First-principles data

| crystal | symmetry | case | method | remark | top zone-centre optical mode [1/cm] | measured |
|---|---|---|---|---|---|---|
| w-boron nitride | - | uniaxial strain ε = +1.5% along [0001] | PBEsol+D3(BJ) | without LO-TO splitting | 1114 | unstrained BN (hexagonal, AA' stacking, P63/mmc): highest zone-centre phonon 1366 cm⁻¹ (Raman spectroscopy) |
| ordered ZnS<sub>0.5</sub>Se<sub>0.5</sub> | P-4m2, tetragonal | (110) plane strained biaxially by +1.5% | DFT (PBE) | without LO-TO splitting | 265 | - |
| ZrGe | Fm-3m | - | LAK | without LO-TO splitting | 242 | - |
| ordered Hg<sub>0.5</sub>Zn<sub>0.5</sub>S | P3m1, trigonal | P = 3 GPa | DFT (PBE) | without LO-TO splitting | 329 | - |
| zinc zirconate | R3c, rhombohedral | - | DFT (PBE) | without LO-TO splitting | 710 | - |
| ordered Mg<sub>0.5</sub>Zn<sub>0.5</sub>O | P3m1, trigonal | (0001) biaxial strain, ε<sub>∥</sub> = +2.4%, ε<sub>⊥</sub> = 0 | rigid-ion Morse (force field) | without LO-TO splitting | 600 | - |
| rock-salt zirconium mononitride | - | - | DFT (PBE) | without LO-TO splitting | 477 | - |
| hexagonal gallium(III) nitride | - | - | DFT (PBEsol) | without LO-TO splitting | 677 | highest zone-centre phonon 692 cm⁻¹ (300 K, inelastic x-ray scattering) |
| anatase-type stannic oxide | - | (001) plane strained biaxially by +1.2% | revPBE+D3(BJ) | without LO-TO splitting | 685 | unstrained SnO2 (rutile, P42/mnm): highest zone-centre phonon 776 cm⁻¹ (single crystal, B2g, Raman) |
| 1T-hafnium(IV) selenide | - | - | rev-vdW-DF2 | without LO-TO splitting | 216 | - |
| LiPbH<sub>3</sub> | Pm-3m, cubic | - | DFT (PBEsol) | without LO-TO splitting | 1110 | - |
| PTaBr<sub>8</sub> | P2/m, monoclinic | - | r2SCAN+D3(BJ)-ATM | without LO-TO splitting | 259 | - |
| CsKAu2 | P4/mmm | - | DFT (PBE) | without LO-TO splitting | 115 | - |
| indium gallium zinc oxide | R3m, rhombohedral | (0001) biaxial strain, ε<sub>∥</sub> = +2.4%, ε<sub>⊥</sub> = 0 | PET-OMat-S (machine-learned potential) | without LO-TO splitting | 568 | - |
| LaBiAl<sub>2</sub>O<sub>6</sub> | R32, rhombohedral | - | SevenNet-0+D3(BJ) (machine-learned potential) | without LO-TO splitting | 738 | - |
| Pb4S3Se | Cmmm | -3% biaxial strain in the (001) plane | PET-OMat-S (machine-learned potential) | without LO-TO splitting | 226 | - |